{"formula": "Pd8Cu3", "sg": "C2/m", "xc": "PBEsol", "V/N [Å^3/atom]": 13.8}
{"formula": "CsIF6 (cesium hexafluoroiodate(V))", "sg": "No. 148", "xc": "HSE06", "V/N [Å^3/atom]": 20.3}
{"formula": "V2TaGe6", "sg": "No. 21", "xc": "r²SCAN", "V/N [Å^3/atom]": 15.0}
{"formula": "Zr3Bi2As", "sg": "Cmcm", "xc": "PET-OMAD-S (machine-learned potential)", "V/N [Å^3/atom]": 22.5}
{"formula": "LaGe (lanthanum monogermanide)", "sg": "No. 63", "xc": "r²SCAN", "V/N [Å^3/atom]": 26.9, "experiment": "volume = 26.46 Å³/atom (diffraction)"}
{"formula": "C4H10F4GeS2", "sg": "P21/c", "xc": "HSE06+D3", "V/N [Å^3/atom]": 10.2, "experiment": "volume = 10.28 Å³/atom (120 K, diffraction)"}
{"formula": "Ti2NiZn5", "sg": "I4/mmm", "case": "+0.5% biaxial strain in the (110) plane", "xc": "PBEsol", "V/N [Å^3/atom]": 13.7}
{"formula": "InGaSTe", "sg": "No. 46", "case": "1.5 GPa", "xc": "r²SCAN", "V/N [Å^3/atom]": 26.3}
{"formula": "MgAl2O4 (magnesium aluminate)", "sg": "No. 160", "case": "uniaxial strain ∥ [11-20]: -3.6%", "xc": "PBEsol", "V/N [Å^3/atom]": 9.3, "experiment": "unstrained MgAl2O4 (Fd-3m): volume = 9.42 Å³/atom (diffraction)"}
{"formula": "AgCu2I4", "sg": "No. 111", "case": "+2% isotropic strain within the (110) plane", "xc": "PBEsol", "V/N [Å^3/atom]": 31.9}
{"formula": "Ba3Ti2O7", "sg": "No. 44", "case": "-2% isotropic strain within the (010) plane", "xc": "PET-MAD-S 1.6+D3(BJ) (machine-learned potential)", "V/N [Å^3/atom]": 13.8}
{"formula": "HfTiV2N4", "sg": "No. 25", "case": "uniaxial strain ∥ [001]: +0.8%", "xc": "PET-OMat-S (machine-learned potential)", "V/N [Å^3/atom]": 9.9}